V2Te2O9 (Fdd2): calculated and measured properties

Band gap. Calculations give 3.59 eV with HSE06, 2.09 eV with PBEsol, 2.12 eV with PBE, 2.52 eV with r2SCAN, 4.13 eV with DD-r2SCANH with spin-orbit coupling and 2.45 eV with r2SCAN+rVV10. In the lab it is 2.0 eV (single crystal, absorption edge).

Volume. Calculations give 14.08 Å³/atom with PBE+U, 13.71 Å³/atom with HSE06, 13.26 Å³/atom with PET-MAD-S 1.6 (machine-learned potential), 12.82 Å³/atom with PBEsol, 13.94 Å³/atom with MACE-MPA-0 (machine-learned potential), 12.87 Å³/atom with r2SCAN+rVV10, 14.08 Å³/atom with PBE, 14.03 Å³/atom with PET-OMat-S (machine-learned potential) and 13.32 Å³/atom with r2SCAN. Measurements give 13.21 Å³/atom (diffraction).